Computed values

| Crystal | Space group | Method | Result | measured |
|---|---|---|---|---|
| O3-NaO₂Rh | - | r2SCAN | average volume per atom 10.7 Å³ per atom | volume = 10.75 Å³/atom (diffraction) |
| EuOI | P4/nmm | PBEsol | f-electron excitation energy to the unoccupied bands in the Hubbard-I approximation 8.3 eV | - |
| Al₃NO₅Si | P1, no. 1 | r2SCAN | mass per unit volume 4.01 g/cm3; formation energy ΔE_cp relative to the most competing phases 175 meV per atom; cohesive energy 6.21 eV per atom | - |
| Cs9GdTe6 | Cm | PBE | mass per unit volume 3.49 g/cm3; formation energy ΔE_cp relative to the most competing phases 40 meV per atom; cohesive energy 2.63 eV per atom | - |
| Ge2H2O3 | Fd-3m | r2SCAN+rVV10 | formation energy -1.11 eV per atom | - |
| CuCoCr4S8 | F-43m | r2SCAN linear response | magnon bandwidth from linear-response theory 108 meV; linear-response Curie–Weiss temperature Θ_CW -42 K; mean-field T_C from linear-response exchange parameters 436 K | - |
| Co₃KTe₃ | C2/m, no. 12 | r2SCAN+rVV10 | average volume per atom 26.1 Å³ per atom | - |
| Al₃CuPt₂Zr₃ | P6̄2m, no. 189 | r2SCAN | average volume per atom 17.4 Å³ per atom | - |
| Ta3Co5B2 | P4/mbm | r2SCAN | formation energy -0.37 eV per atom | - |
| Zn3Hf4O9F4 | R3 | HSE06 | computed VBM–CBM gap 5.40 eV | - |
| orthorhombic BaI2 | Pnma | r2SCAN+rVV10 | bulk modulus K 24 GPa | - |
| MnSe | Pm3̄n, no. 223 | r2SCAN | magnetization M 0.00 μ_B/atom | - |